DFT results

Within r²SCAN+rVV10, monoclinic Tl₂ReBr₄Cl₂ [C2/m] is found to have a distance to the next valence band of its spin of 0.00 eV. Within r²SCAN, trigonal CsPuMo₂O₈ [P3̄m1] is found to have a nearest neighbours (Mo–O) of 1.72 Å, a nearest neighbours (Pu–O) of 2.32 Å and a nearest neighbours (Cs–O) of 3.25 Å. orthorhombic Sc₂ZnN [Cmcm] was studied in r²SCAN, where its elastic constant (C11) equals 231 GPa, its elastic constant (C12) equals 53.0 GPa, its elastic constant (C13) equals 57.9 GPa, its elastic constant (C22) equals 211 GPa, its elastic constant (C23) equals 52.8 GPa and its elastic constant (C33) equals 267 GPa. CuHg2TeO6 [C2/m] was studied in HSE06, where its sizes of the largest moments within atomic spheres (Cu) equals 0.75 μB. monoclinic CaVP₄O₁₂ [C2/c] was studied in r²SCAN+U, where its effective density of valence states at 300 K equals 4.6e+20 per cm³ and its distance to the next valence band of its spin equals 0.00 eV. Within r²SCAN+U, Ti2O3 [Immm] is found to have an elastic constant (C11) of 274 GPa, an elastic constant (C12) of 105 GPa, an elastic constant (C13) of 157 GPa, an elastic constant (C22) of 443 GPa, an elastic constant (C23) of 117 GPa and an elastic constant (C33) of 231 GPa. cubic Pd₂CuBi [Fm3̄m] was studied in r²SCAN, where its bulk modulus equals 129 GPa. As measured, Ga2O3 (C2/m) has a band gap of 4.6 eV (beta, monoclinic, powder, 300 K, diffuse reflectance). Within GW (G₀W₀@r²SCAN), β-gallium oxide [C2/m] is found to have a computed band gap of 4.84 eV. rhombohedral Fr₂LiPd₃F₁₂ [R3̄m] was studied in r²SCAN, where its mean Bader basin volume (Fr) equals 41.7 Å³, its mean Bader basin volume (Li) equals 3.0 Å³, its mean Bader basin volume (Pd) equals 12.2 Å³ and its mean Bader basin volume (F) equals 14.5 Å³. hexagonal erbium hydroxide [P6₃/m] was studied in r²SCAN, where its bulk modulus equals 89 GPa. ScIrSn [P-62m] was studied in r²SCAN, where its mean Bader charge (Sc) equals 1.62 e, its mean Bader charge (Ir) equals -1.77 e and its mean Bader charge (Sn) equals 0.15 e. Within r²SCAN, orthorhombic Ba₂Cu₃Ge₅ [Ibam] is found to have a mean Bader basin volume (Ba) of 24.4 Å³, a mean Bader basin volume (Cu) of 16.2 Å³ and a mean Bader basin volume (Ge) of 21.4 Å³. Within r²SCAN+U, trigonal ZnCoF₆ [P3̄1c] is found to have a distance to the next valence band of its spin of 0.00 eV. monoclinic ZnScMo₃O₈ [Cc] was studied in r²SCAN+U shifted to the HSE06 gap, where its refractive index at 589 nm (at 3° from c) equals 2.19, its refractive index at 589 nm (along b) equals 2.32 and its refractive index at 589 nm (nearly perpendicular to the bc plane) equals 2.38. Within r²SCAN, orthorhombic EuReH₉ [Cmcm] is found to have a sizes of spin moments (with spin-orbit coupling, Eu) of 6.73 μB and a net spin moment (with spin-orbit coupling) of 6.98 μB per formula unit. Within r²SCAN, tetragonal Zr₂CoAg [P4/mmm] is found to have a wavelength (dip in reflectance) of 440 nm and a reflectance (dip in reflectance) of 39 %. trigonal TlAcTeO₆ [P3̄1c] was studied in r²SCAN, where its electrons per atom (filled shells, Ac 5f) equals 0.4, its band centre from the valence band top (filled shells, Ac 5f) equals -2.09 eV, its electrons per atom (filled shells, Te 5s) equals 0.7, its band centre from the valence band top (filled shells, Te 5s) equals -8.81 eV, its electrons per atom (filled shells, Te 5p) equals 1.3 and its band centre from the valence band top (filled shells, Te 5p) equals -4.75 eV. Ni2In-type MnFeGe [P63/mmc] was studied in r²SCAN, where its field gradient Vzz (Mn) equals 2.23 ×10²¹ V/m², its field gradient's asymmetry (Mn) equals 0.00, its quadrupole coupling size (Mn) equals 17.8 MHz, its highest NQR line (Mn) equals 5.34 MHz, its field gradient Vzz (Fe) equals -3.96 ×10²¹ V/m² and its field gradient's asymmetry (Fe) equals 0.00. Within r²SCAN, hexagonal V₄GaSnC₂ [P6̄m2] is found to have an electrons per atom (filled shells, V 3d) of 3.9, a band centre from the Fermi level (filled shells, V 3d) of -2.60 eV, an electrons per atom (filled shells, Ga 4s) of 1.2, a band centre from the Fermi level (filled shells, Ga 4s) of -6.48 eV, an electrons per atom (filled shells, Ga 4p) of 2.3 and a band centre from the Fermi level (filled shells, Ga 4p) of -3.26 eV. triclinic CuZn₂(PO₄)₂ [P1̄] was studied in r²SCAN, where its mean electron mass equals 29.00 electron masses. Within r²SCAN, tetragonal Sr₂CuMnO₃S [P4/nmm] is found to have a reflectance (450 nm) of 18 %, a reflectance (550 nm) of 17 %, a reflectance (633 nm) of 16 % and a reflectance (650 nm) of 15 %. Within r²SCAN, Hf10Si7 [P-31m] is found to have a reflectance (450 nm) of 46 %, a reflectance (550 nm) of 47 %, a reflectance (633 nm) of 49 % and a reflectance (650 nm) of 50 %. monoclinic FrVP₂S₇ [C2] was studied in r²SCAN+rVV10, where its distance to the next valence band of its spin equals 0.23 eV. rhombohedral AgReF₆ [R3̄] was studied in r²SCAN, where its net moment equals 0.25 μB per atom. triclinic MnFe₃Cr₂(PO₄)₆ [P1] was studied in HSE06, where its computed band gap equals 2.95 eV. Within r²SCAN, rhombohedral BaNiIr₂ [R3̄m] is found to have a states at the Fermi level per eV per atom of its element (Ba 5d) of 0.059, a states at the Fermi level per eV per atom of its element (Ni 3d) of 0.83 and a states at the Fermi level per eV per atom of its element (Ir 5d) of 0.66. Within r²SCAN, hexagonal Y₆MnSn₂ [P6̄2m] is found to have a resistivity times mean free path along worst axis of 80.8 ×10⁻¹⁶ Ω m² and a spin polarisation of current of 35 %. Within r²SCAN+rVV10, BaEuMnS3 [Cmcm] is found to have a site moments (Eu) of 6.68 μB and a site moments (Mn) of -3.99 μB. monoclinic NH₄C₂HO₄ [P2₁/c] was studied in HSE06, where its computed band gap equals 4.81 eV. triclinic B₁₇H₁₇S₂ [P1̄] was studied in r²SCAN+rVV10, where its electron density of states mass equals 5.4 m_e, its effective density of conduction states at 300 K equals 3.1e+20 per cm³, its distance to the next conduction band equals 0.06 eV, its hole mass equals 6.6 m_e, its hole density of states mass equals 5.8 m_e and its effective density of valence states at 300 K equals 3.5e+20 per cm³. Ta14VW [Cmmm] was studied in r²SCAN, where its sizes of spin moments (with spin-orbit coupling, V) equals 1.55 μB. Y2Ag5Zn12 [R-3m] was studied in r²SCAN, where its reflectance (450 nm) equals 55 %, its reflectance (550 nm) equals 55 %, its reflectance (633 nm) equals 64 % and its reflectance (650 nm) equals 67 %.